Calculated properties

SevenNet-l3i5 (machine-learned potential) predicts that ordered InP$_{0.5}$As$_{0.5}$ (Pm) has an enthalpy of formation of -0.23 eV atom⁻¹.
PET-MAD-S 1.6 (machine-learned potential) predicts that calcium disilicide (CaSi$_{2}$) (I4/mmm) has an enthalpy of formation of -0.13 eV atom⁻¹. Experimentally, CaSi2 (6-layer polytype, R-3m) has a formation enthalpy of -113.4 kJ/mol (powder, 298 K, Knudsen effusion mass spectrometry and microbalance).